Simulation summary

formula, symmetry, system, method, remark, result, experiment
tetragonal AlV₂, I4/mmm, -, GGA-PBEsol, -, elastic Debye temperature θD 597.9 K, -
tetragonal Fe₂LaP₂, I4/mmm, at 6 GPa, GGA-PBEsol, -, lowest ω_opt(Γ) (< 0 if imaginary) 150.3 1/cm, -
B11 AuTi, P4/nmm, +2.25% shear strain between [110] and [001], HSE, without LO-TO splitting, ω_max(Γ) 305 1/cm, -
Sc2HfAu2, P-3m1, -, GGA-PBEsol, without LO-TO splitting, ω_max(Γ) 205 1/cm, -
tetragonal InMg₂Ta, P4/mmm, -, DFT-LDA, -, density of states within about 0.2 eV of the Fermi energy 0.391 states/eV per atom; average Fermi velocity 4.895 10⁵ m/s, -
hexagonal CGeV₂, P6₃/mmc, +3.38% shear strain between [1-100] and [11-20], r²SCAN, -, density of states within about 0.2 eV of the Fermi energy 0.596 states/eV per atom; strain energy 3.785 meV per atom; tangential stress 3.051 GPa, -
Cu2SnGeO6, Pmm2, -, v2-sregTM, not the ground state, calculated Eg 0.43 eV, -
ZrRhPtPd, Pmmm, -, optB88-vdW, -, formation energy per atom -0.91 eV per atom, -
tetragonal Br₄Cu₂Zn, P4̄2m, -, HISS, -, "stiffness matrix element C13 20.78 GPa; stiffness matrix element C33 33.81 GPa; stiffness matrix element C44 17.92 GPa; Poisson's ratio (Hill) 0.297; speed of sound (longitudinal, polycrystalline) 2.871 km s⁻¹; transverse sound velocity vt of the polycrystalline aggregate 1.542 km s⁻¹", -
trigonal Mo₂N₅TaW₂, P3m1, -, GGA-PBEsol, -, lowest ω_opt(Γ) (< 0 if imaginary) 63.07 1/cm; phonon-limited in-plane resistivity ρab at 300 K 35.58 μΩ cm; c-axis resistivity due to electron-phonon scattering at 300 K 49.64 μΩ cm; EPC constant λ 1.193; mean free path le of conduction electrons at 300 K 2.387 nm, -
tetragonal HfNb₃Ru₂Zn₂, I4mm, -, r²SCAN+SOC, -, density of states within about 0.4 eV of the Fermi energy 0.739 states/eV per atom, -
Ti2Ge3C5, R3m, -, r²SCAN, -, directional harmonic mean hole mass ⟨1/mh*⟩⁻¹ 0.494 m₀, -
cubic O₈Sr₆Zr, Fm3̄m, +1.5% uniaxial strain along [111], CAM-B3LYP, -, calculated direct band gap 8.293 eV, -
tetragonal AgK₂NbO₄, I4̄, -, GGA-PBEsol, -, Hill shear modulus 8.83 GPa; Young's modulus (Voigt–Reuss–Hill average) 24.80 GPa; stiffness matrix element C11 64.46 GPa; stiffness matrix element C12 39.00 GPa; stiffness matrix element C13 41.21 GPa, -
Mg2Al3InO8, Cm, -, GGA-PBEsol, -, conduction-band effective mass 0.39 m₀, -
NiPS, P3m1, -, BEEF-vdW, -, atomic volume 15.8 Å³/atom, NiPS (P213): volume = 14.16 Å³/atom (diffraction)
monoclinic GePb₂SiTe₈, C2/m, -, r²SCAN, -, formation energy per atom 0.09 eV per atom, -
orthorhombic Au₂Na₄PSb, Amm2, -, TPSS, -, formation energy per atom -0.44 eV per atom, -
triclinic Br₃ClS₄Ti₂, P1, -, SevenNet-0+D3(BJ) (machine-learned potential), -, bulk modulus B 21 GPa, -
trigonal HgO₆Pb₂Zn₃, P3m1, -, GGA-PBEsol, doubtful: the gap is so narrow that the bands may be crossed or inverted, calculated Eg 0.04 eV, -
tetragonal ordered Cd₀.₂₅Zn₀.₇₅S, P4̄m2, -, r²SCAN, -, calculated Eg 2.23 eV, "Cd0.25Zn0.75S (alloy, P63mc): band gap = 3.2 eV (film, optical absorption)"
hexagonal Al₂SiTi₃Zr₃, P6̄2m, -, r²SCAN, -, formation energy per atom -0.52 eV per atom, -
monoclinic CsKO₂Tl₂, Cm, -, r²SCAN+D3(BJ), -, calculated Eg 1.69 eV, -
rhombohedral BaBiO₃, -, +1.6% uniaxial strain along [0001], HSE, -, atomic volume 16.5 Å³/atom, unstrained BaBiO3 (R-3): volume = 16.52 Å³/atom (diffraction)
tetragonal Cu₄YZn₂, I4/mmm, +1.5% biaxial strain in the (001) plane, r²SCAN, -, atomic volume 14.7 Å³/atom, -
TaNi2Si2, I4/mmm, -, MACE-MPA-0 (machine-learned potential), without LO-TO splitting, ω_max(Γ) 532 1/cm, -
tetragonal Al₃Cu₂, I4/mmm, at 4 GPa, MACE-MPA-0 (machine-learned potential), -, atomic volume 13.8 Å³/atom, -
orthorhombic AgNbTiW, Pmmm, on the lattice of TiNbWRu, rev-vdW-DF2, -, density of states within about 0.2 eV of the Fermi energy 0.829 states/eV per atom; average Fermi velocity 4.106 10⁵ m/s, -
chalcopyrite CuAlS2, I-42d, +3% biaxial strain in the (110) plane, r²SCAN, without LO-TO splitting, ω_max(Γ) 424 1/cm, "unstrained CuAlS2 (I-42d): highest zone-centre phonon = 446 cm⁻¹ (single crystal, 300 K, Raman scattering)"
rhombohedral F₆FeV, R3̄, +2% biaxial strain in the (0001) plane, HSE12, -, largest atomic spin magnetic moment 4.324 μB, -
BaCa2Pb3S6, C2/m, -, r²SCAN, -, ε(0) 34.2, -
tetragonal CuOTi₂Zr, I4/mcm, -, SevenNet-l3i5 (machine-learned potential), -, formation energy per atom -1.18 eV per atom, -